Calculations on ytterbium oxysulfide in #164 with HSE yield a calculated bandgap energy of 3.1 eV.
With r²SCAN, we obtain for TiMnMg2N4 in #10 a nearest-neighbour Mn–N distance of 2.04 Å, a nearest-neighbour Ti–N distance of 2.06 Å and a nearest-neighbour Mg–N distance of 2.16 Å.
Calculations on Zn2Ca5N in #62 with r²SCAN yield a nearest-neighbour Ca–N distance of 2.36 Å and a nearest-neighbour Ca–Zn distance of 2.97 Å.
Calculations on Sn8NiSr4 in #25 with r²SCAN yield a Ni 3d orbital occupancy per atom of 9.0, a Ni 3d-band center vs. E_F (occupied states) of -1.97 eV, a Sn 5s orbital occupancy per atom of 1.6, a Sn 5s-band center vs. E_F (occupied states) of -7.08 eV, a Sn 5p orbital occupancy per atom of 3.0 and a Sn 5p-band center vs. E_F (occupied states) of -2.42 eV.
With r2SCAN+U, we obtain for CrCu3Cs2F12 in #166 a net magnetization of 0.1 μB/atom.
Calculations on strontium manganate(VI) in #14 with r2SCAN+U yield an electron effective mass m_n* (density of states) of 7.1 mₑ, a N_c at 300 K of 4.7e+20 cm⁻³, an energy of the next same-spin conduction band above the lowest conduction band of 0.00 eV, a ΔE from CBM to opposite-spin CBM of 1.00 eV, a valence-band hole effective mass of 3.6 mₑ and a hole density-of-states effective mass of 4.1 mₑ.
Calculations on AlHfY in #129 with r²SCAN yield a mean Bader charge on yttrium atoms of 1.50 e, a mean Bader charge on hafnium atoms of 0.30 e and a mean Bader charge on aluminum atoms of -1.80 e.
Calculations on CuLa3O in #62 with r²SCAN yield a mean Bader charge on lanthanum atoms of 1.04 e, a mean Bader charge on copper atoms of -1.68 e and a mean Bader charge on oxygen atoms of -1.45 e.
With r²SCAN, we obtain for MnMg5S6 in #12 a ΔE to next VB (same spin) of 0.04 eV.
Calculations on strontium pyrophosphate in #12 with r²SCAN yield a V/N of 15 Å^3/atom. As measured, Sr2P2O7 (Pna21) has a volume of 14.42 Å³/atom (diffraction).
Calculations on BiK3P2S8 in #19 with r2SCAN+rVV10 yield an elastic constant C44 of 7.8 GPa, an elastic constant C55 of 5.7 GPa and an elastic constant C66 of 9.1 GPa.
With r²SCAN, we obtain for Ga2Co in #139 a R at λ = 450 nm of 41 %, a R at λ = 550 nm of 48 %, a R at λ = 633 nm of 52 % and a R at λ = 650 nm of 53 %.
With r²SCAN, we obtain for Rh2La2Si in #15 a compression modulus of 88 GPa.
With r2SCAN+rVV10, we obtain for C8H12N8O5 in P-1 a V/N of 9 Å^3/atom. Experiment gives it a volume of 9.04 Å³/atom (298 K, diffraction).
With HSE, we obtain for Ca6AlCr3Si6O24 in C2/c a calculated min. direct gap of 5.35 eV.
Calculations on PuAcLiO5 in #15 with r2SCAN shifted to the HSE06 gap yield a calculated blueshift of the absorption onset from the bandgap of 0.07 eV, an E_onset (direct absorption, α = 10/μm) of 2.84 eV, an absorption coefficient at 589 nm from direct transitions of 0.00 per μm and a limiting efficiency of a 0.5-micrometre-thick solar cell based on the direct absorption spectrum of 5.7 %.